r2SCAN+rVV10 run on ScIr2Co (C2/m, #12) finished: cell volume per atom = 14.4 Å3/atom
r²SCAN run on Ga4Al2P3Sb2As (R3, #146) finished: cell volume per atom = 23.4 Å3/atom
MACE-MPA-0 (machine-learned potential) run on RbY2TlS4 (P-6m2, #187) finished: cell volume per atom = 27.3 Å3/atom
GGA-PBEsol run on Cs2CdTiO4 (I-4, #82) finished: cell volume per atom = 19.9 Å3/atom
mBEEF run on ZrNi2 (Fd-3m, #227) finished: cell volume per atom = 13.6 Å3/atom [experiment: volume = 13.78 Å³/atom (diffraction)]
r²SCAN run on Ca2Au3Zn6 (P-62m) finished: cell volume per atom = 19.2 Å3/atom
SevenNet-l3i5 (machine-learned potential) run on Nb3FeCu (Fmmm, #69) finished: cell volume per atom = 16.0 Å3/atom
DFT-LDA run on KZnSb (P-6m2) finished: cell volume per atom = 29.3 Å3/atom [experiment: KZnSb (P63/mmc): volume = 31.24 Å³/atom (diffraction)]